Simulation summary

We ran PBE on LiAlSe2 (lithium aluminum selenide) (space group R3m) (remark: without LO-TO splitting) and found that its highest Γ-point phonon frequency is 454 cm-1.

When an atomically thin sheet of ReSSe is calculated with PBE, the N(E) within ~0.2 eV of EF is 0.727 states/eV per atom.

We ran PBEsol on FeCoPd (space group Pmm2) and found that its N(E) within ~0.2 eV of EF is 0.684 states/eV per atom, its spin polarization near EF is -59.58 % and its maximum site-projected spin moment is 2.934 μB.

When Pb2SnTiO6 (space group P4mm) is calculated with MACE-MPA-0 (machine-learned potential) (remark: without LO-TO splitting), the highest Γ-point phonon frequency is 740 cm-1.

We ran PW91 on Ni3Pd2 (space group C2/m) (spin-restricted) (remark: doubtful) and found that its N(E) within ~0.4 eV of EF is 2.016 states/eV per atom.

When GaBNP (space group P3m1) is calculated with PBE+D3(BJ), the N(E) within ~0.2 eV of EF is 0.219 states/eV per atom.

We ran PBEsol on an atomically thin sheet of MoSe2 (molybdenum diselenide) (uniaxial strain εxx = -0.5%, x ∥ shortest lattice vector) and found that its strain energy is 0.303 meV atom⁻¹ and its uniaxial stress (tension positive) is -0.586 N/m.

When VScAs2 (space group R-3m) is calculated with revPBE (remark: doubtful: it includes the strain energy of another functional's geometry), the heat of formation is -0.75 eV atom⁻¹.

We ran LDA on Ni2BaGeSi (space group I4mm) and found that its heat of formation is -0.52 eV atom⁻¹.

When TaSbS5 (space group I4mm) is calculated with PBE, the average volume per atom is 35.4 Å³ per atom.

When rutile VO2 (space group P42/mnm) (at 3 GPa) is calculated with r2SCAN, the computed band gap is 0.00 eV. When VO2 (phase not stated) at ambient pressure is measured, the band gap is 0.67 eV (semiconducting state, below transition).

We ran PBEsol on calcite-type ferric borate (spin-restricted) and found that its average volume per atom is 7.8 Å³ per atom. Experimentally, FeBO3 (R-3c) has a volume of 8.95 Å³/atom (diffraction).

When Pb4C3Ge (space group P-43m) is calculated with PBE, the heat of formation is 1.25 eV atom⁻¹.

We ran LDA on HFeO2 (space group Pmn21) and found that its lattice parameter along the a axis is 2.750 Å, its b-axis length is 4.160 Å, its c is 4.646 Å, its crystal density is 5.553 g/cc and its nearest-neighbor distance averaged over all atoms is 1.355 Å. Experiment gives HFeO2 (goethite, Pnma) a density of 4.4 g/cm³ (specific gravity of mineral).

When Si5C3Ge2 (space group Cm) (+1.2% uniaxial strain along [001]) is calculated with PBEsol (remark: doubtful), the strain energy is 1.564 meV atom⁻¹.

We ran PBE on Ge3N4 (germanium(IV) nitride) (space group P31c) (+2% [0001] uniaxial strain, lateral dimensions fixed) (remark: doubtful) and found that its mh* (harmonic average over directions) is 1.488 m_e and its strain energy is 4.575 meV atom⁻¹.

When CdZnSi (space group P-6m2) (at 4 GPa) is calculated with PBE+D3(BJ), the N(E) within ~0.2 eV of EF is 0.360 states/eV per atom.

We ran PBEsol on VTaO5 (space group P2_1/m) (ε_[100] = +1%, uniaxial) and found that its computed direct band gap is 1.770 eV.

We ran PBE on TaScBa2O6 (space group P4/mmm) (+0.5% isotropic strain within the (110) plane) and found that its lowest optical-branch frequency at the BZ center (negative for an imaginary mode) is -124.1 cm-1.

When ordered Ba0.5Sr0.5ZrO3 (space group Fm-3m) (-1.6% isotropic strain within the (001) plane) is calculated with LDA, the strain energy is 9.831 meV atom⁻¹ and the mean in-plane normal stress in the tension-positive convention is -7.082 GPa.

We ran PBEsol on alpha-silicon nitride (-1.5% biaxial strain in (11-20), no Poisson relaxation) and found that its conduction-band effective mass is 0.66 m_e. When Si3N4 (amorphous) is measured, the electron mass is 0.5 m_e (film, approximate value).

When YNbO4 (yttrium niobate) (space group P2/c) (initial space group Pc) is calculated with MACE-MPA-0 (machine-learned potential), the average volume per atom is 12.7 Å³ per atom. Measurements on YNbO4 (C2/c) find a volume of 12.36 Å³/atom (diffraction).

We ran HSE06@PBE on Si2GeO6 (space group C2) (+3% biaxial strain in (001), no Poisson relaxation) and found that its computed band gap is 6.33 eV.

We ran LDA on Sn4CdS2Te3 (space group I4mm) (at 1 GPa) and found that its N(E) within ~0.2 eV of EF is 0.168 states/eV per atom.

When In2Ag3Au (space group P-6m2) (+3.6% biaxial strain in (0001), no Poisson relaxation) is calculated with LDA, the N(E) within ~0.2 eV of EF is 0.241 states/eV per atom.

We ran CHGNet 0.3.0 (machine-learned potential) on an atomically thin sheet of GeS (germanium monosulfide) (remark: without LO-TO splitting) and found that its highest Γ-point phonon frequency is 233 cm-1.

When CsLiWO4 (caesium lithium tungstate) (space group I-4) is calculated with PBE (remark: without LO-TO splitting), the highest Γ-point phonon frequency is 937 cm-1.

We ran PBEsol on ordered Ga0.8Al0.2P0.2As0.8 (space group R3m) (-1% isotropic strain within the (0001) plane) and found that its average volume per atom is 21.9 Å³ per atom.

We ran r2SCAN on GaIn2P3 (space group P3m1) and found that its average volume per atom is 23.9 Å³ per atom.

When FeCrSiGe (space group P21) (+1% biaxial strain in the (100) plane, other dimensions held) is calculated with PBEsol, the nearest-neighbor distance averaged over all atoms is 2.323 Å, the shortest Si–neighbor distance in the first coordination shell is 2.265 Å and the longest Si–neighbour distance in the first coordination sphere is 2.606 Å.

When V3NiAg2O8 (space group R-3m) is calculated with r2SCAN, the magnetic moment per atom is 0.36 μ_B/atom.

When CuAgCo2 (space group P2/m) (+2.25% isotropic strain within the (001) plane) is calculated with SCAN, the magnetic moment per atom is 0.90 μ_B/atom.